Simulation summary

* B<sub>3</sub>Ni<sub>5</sub> (I4/mcm), (213) slab, spin-unpolarized: DFT (r2SCAN) surface formation energy 2.24 J m⁻²
* AgGaMg<sub>2</sub>Se<sub>4</sub> (Pmn2<sub>1</sub>): DFT (r2SCAN) B<sub>0</sub> 52 GPa
* AlCo<sub>4</sub>Fe<sub>3</sub> (P4/mmm): r2SCAN, quasi-harmonic to first order direction-averaged linear expansion coefficient α<sub>L</sub>(300 K) computed with the r2SCAN functional 8.45 ppm/°C, r2SCAN average linear TEC in the range 300–1000 K 9.2 ppm/°C, Grüneisen γ (300 K, r²SCAN) 1.56, (∂P/∂T)_V at 300 K (r2SCAN) 5.02 MPa/K
* Hf2Mo2C3 (C2/m): the Boltzmann equation for a metal (on r2SCAN's electron-phonon coupling, with PBEsol's spin-orbit correction) r2SCAN electron mean free path at 300 K, including any spin-orbit correction 5.9 nm, resistivity due to electron-phonon scattering at 300 K 28.46 micro-ohm cm, electrical resistivity of a square nanowire 8 nm wide at 300 K (r2SCAN, with any SOC correction) 45.4 micro-ohm cm, electron transport relaxation time τ<sub>tr</sub> at 300 K (Drude model, r2SCAN, incl. any SOC correction) 10.1 fs, r2SCAN electrical resistivity anisotropy ratio (max/min, including any SOC correction) 2.20, phonon-limited resistivity at 300 K along the most conductive direction (r2SCAN, with any spin-orbit correction) 20.96 micro-ohm cm
* In<sub>3</sub>Ti (I4/mmm): isotropic Eliashberg theory in r2SCAN r2SCAN superconducting transition temperature from isotropic Eliashberg theory including any spin-orbit correction 0.0 K
* CaO<sub>8</sub>Zn<sub>7</sub> (P3m1): HSE06 with spin-orbit coupling where it matters, at 300 K electron density-of-states effective mass (HSE06) 0.27 m0
* GaS<sub>2</sub>Tm<sub>4</sub> (Cmcm): phonons alone in r2SCAN, at 300 K r2SCAN electron mean free path at 300 K 2.9 nm
* Cs<sub>2</sub>Ge<sub>3</sub>In<sub>6</sub>Te<sub>14</sub> (P-3m1): DFT (r2SCAN) modulus of rigidity 8 GPa, elastic modulus 21 GPa
* rocksalt tin monophosphide: DFT (r2SCAN) calculated density 5.81 g/cm^3, energy relative to competing phases 57 meV/atom, atomization energy per atom 3.31 eV per atom, electronic DOS g(E<sub>F</sub>) 0.31 per eV per atom [experiment: density = 5.86 g/cm³ (NaCl type, high-pressure phase quenched to ambient, powder X-ray diffraction)]
* CGeTiV (P-3m1): DFT (r2SCAN) intermediate-to-maximum principal plasma frequency ratio 1, fraction of incident solar radiation absorbed by a flat surface 45 %, visible light transmittance of a film 10 nm thick 27 %, −ε′/ε″ (633 nm) 0.00, power reflection coefficient at 633 nm 49 %, absolute reflectance anisotropy between polarizations at 633 nm 6 points
* BiCsHg<sub>3</sub> (Cmcm), (001) slab: r2SCAN+rVV10 surface formation energy 0.44 J m⁻²
* Heusler AlCo<sub>2</sub>Ti (Fm-3m): DFT (r2SCAN) net magnetic moment μ 0.00 μB per atom [experiment: saturation moment per atom = 0.185 μB]
* ordered V<sub>3</sub>Ge<sub>0.5</sub>Si<sub>0.5</sub> (Pm-3): DFT (r2SCAN) B<sub>0</sub> 201 GPa
* spinel MnCr2S4 (Fd-3m): DFT (r2SCAN) modulus of rigidity 37 GPa, elastic modulus 97 GPa
* BiPtSe (P2<sub>1</sub>3): DFT (r2SCAN) net magnetic moment μ 0.00 μB per atom
* N<sub>8</sub>Sc<sub>5</sub>Zr<sub>3</sub> (R-3m): DFT (r2SCAN) r2SCAN plasma frequency 5.86 eV, ρ(300 K) for 8 nm × 8 nm wire from r2SCAN 28.5 micro-ohm cm, phonon-limited resistivity at 77 K from the Ziman formula (r2SCAN) 0.51 micro-ohm cm, Drude mean free time of electrons at 300 K from the r2SCAN functional 12.1 fs, temperature coefficient of resistivity (TCR) due to electron-phonon scattering at 300 K, calculated with r2SCAN 0.500 % per K, resistivity anisotropy ρ<sub>max</sub>/ρ<sub>min</sub> 1.01
* Cd2SeS (I-42d), temperature: 300: r2SCAN+rVV10 r2SCAN-BTE phonon thermal conductivity at 300 K, maximised over all directions 5.95 W/mK, mean κ<sub>lat</sub> at 300 K with no phonon–isotope scattering (r2SCAN phonon BTE) 6.01 W/mK, four-phonon scattering fraction for heat-carrying modes at 300 K from the Boltzmann transport equation with r2SCAN 39.5 %, mean free path above which phonons carry half of the heat at 300 K (Boltzmann transport, r²SCAN) 158.1 nm, r2SCAN phonon thermal conductivity in the a direction at 300 K from Boltzmann transport theory 5.90 W/mK, phonon thermal conductivity along b at 300 K from r²SCAN Boltzmann transport calculations 5.90 W/mK
* AsC<sub>2</sub>F<sub>13</sub>S (P2<sub>1</sub>/c): HSE06+D3 calculated minimum direct energy gap 6.46 eV, calculated density 2.63 g/cm^3, energy relative to competing phases 160 meV/atom
* ScCoGe (Pnma): DFT-PBEsol V/N 14.8 Å3/atom
* La2Zr2O7 (Fd-3m): hybrid DFT (HSE06) calculated minimum direct energy gap 5.65 eV, calculated band gap with SOC 5.62 eV, calculated density 6.06 g/cm^3, energy relative to competing phases -54 meV/atom [experiment: density = 5940 kg/m³]
* Er4GeS2 (Cmcm): DFT (r2SCAN) formation energy from the elements -1.61 eV per atom
* Y4TeS2 (R-3m): r2SCAN+rVV10 width of the spectral range with hyperbolic behavior 0.17 eV, C* 12, CIELAB L* 74, a* -3, colour coordinate b* 11, lowest of the three principal plasma energies 1.44 eV
* ZrFeCo (Imma), (001) surface: DFT (r2SCAN) surface formation energy 2.37 J m⁻²
* pyrochlore lutetium stannate: r2SCANh calculated band gap 4.38 eV
* As<sub>2</sub>Ga<sub>2</sub>Sr (P2/m), (110) slab: DFT (r2SCAN) surface formation energy 0.64 J m⁻²
* Ca<sub>4</sub>Hf<sub>4</sub>O<sub>11</sub> (Pm): DFT (r2SCAN) modulus of rigidity 90 GPa, elastic modulus 225 GPa
* BeTe<sub>2</sub>Zn (P-4m2): phonons at Γ and the response to a field (r2SCAN+rVV10) static dielectric constant used in AMSET 9.3, effective polar optical phonon energy ħω_po 33 meV
* Ge<sub>2</sub>Zn<sub>2</sub>Zr (Cmcm): r2SCAN+rVV10 V/N 16.4 Å3/atom
* In6WO12 (R-3): r2SCAN+rVV10 calculated density 7.62 g/cm^3, energy relative to competing phases 4 meV/atom, atomization energy per atom 5.05 eV per atom
* Sc3PtCu2 (P-3m1), gap: HSE06, wavelength: 248, period: 100, width: 30, height: 150: Meep, on PBEsol extinction ratio of the wire-grid polariser at a wavelength of 248 nm 34.8 dB, transmission of the wire grid at 248 nm 44 %
* cubic double perovskite Ba<sub>2</sub>O<sub>6</sub>ScTa: DFT (r2SCAN) Debye velocity v<sub>D</sub> 4.23 km/s, maximum speed of sound in any direction 6.53 km/s, min. single-crystal sound speed (all directions) 3.80 km/s, polycrystalline specific acoustic impedance ρv_L 46.2 MRayl, Cahill–Watson–Pohl κ<sub>L</sub>,min at T = 300 K 1.14 W/mK
* InLa<sub>3</sub>Te<sub>6</sub> (Cmc2<sub>1</sub>): r2SCAN+rVV10, without spin-orbit coupling, over all directions m<sub>e</sub>* 0.68 m0